We ran RPBE on AgAl (space group Pmmn) (+1.2% biaxial strain in the (010) plane) and found that its volume per atom is 17.5 Å3/atom. Measurements on unstrained AgAl (R-3m) find a volume of 17.18 Å³/atom (diffraction).

When MoLa$_{2}$SbSe$_{2}$ (space group P-4m2, No. 115) is calculated with PBE, the volume per atom is 26.5 Å3/atom.

We ran PBEsol on GeTiO$_{4}$ (space group F-43m, No. 216) and found that its volume per atom is 22.6 Å3/atom.

When Ba2ZrPbO6 (space group P4/mmm) (-1% biaxial strain in the (110) plane) is calculated with PET-OMat-S (machine-learned potential), the volume per atom is 15.5 Å3/atom.

We ran PBE on Sn$_{3}$Ge$_{4}$Si$_{3}$ (space group R3m, No. 160) and found that its volume per atom is 26.6 Å3/atom.

When KLaZrTiO6 (space group I-4) is calculated with r2SCAN, the volume per atom is 12.9 Å3/atom.

When niobium phosphide (NbP) (space group I4$_{1}$md, No. 109) is calculated with revPBE, the volume per atom is 16.1 Å3/atom.

When MnKRb$_{6}$As$_{4}$ (space group Pmn2$_{1}$, No. 31) is calculated with PBE, the volume per atom is 37.3 Å3/atom.

We ran vdW-DF on B2 AuZn (space group Pm-3m) and found that its volume per atom is 17.3 Å3/atom. Experiment gives AuZn (Pm-3m) a volume of 15.48 Å³/atom (diffraction).

We ran PET-MAD-S 1.6 (machine-learned potential) on PdAu$_{3}$ (space group Pmmn, No. 59) and found that its volume per atom is 17.1 Å3/atom.

When h-Al$_{2}$Ti (+1% [010] uniaxial strain) is calculated with PBE, the volume per atom is 16.0 Å3/atom. Experiment gives unstrained Al2Ti (Cmmm) a volume of 16.09 Å³/atom (diffraction).

When Ga$_{7}$Cs (space group R-3m, No. 166) (-1% [0001] uniaxial strain) is calculated with LDA, the volume per atom is 21.8 Å3/atom. Experimentally, unstrained Ga7Cs (R-3m) has a volume of 22.97 Å³/atom (diffraction).

We ran PET-OMat-S (machine-learned potential) on cobalt(II) selenide (CoSe) (space group P6$_{3}$/mmc, No. 194) and found that its volume per atom is 14.7 Å3/atom. As measured, it has a volume of 15.12 Å³/atom (diffraction).

When YMnBi₂ (space group I4/mmm) (+4.5% (100) biaxial strain) is calculated with PBE, the volume per atom is 27.4 Å3/atom.

When Ta$_{3}$Sb (space group Pm-3n, No. 223) is calculated with PBEsol, the volume per atom is 18.0 Å3/atom. As measured, it has a volume of 18.24 Å³/atom (diffraction).

We ran PBEsol on Nb$_{5}$CN$_{4}$ (space group R-3m, No. 166) (at a pressure of 5 GPa) and found that its volume per atom is 10.5 Å3/atom.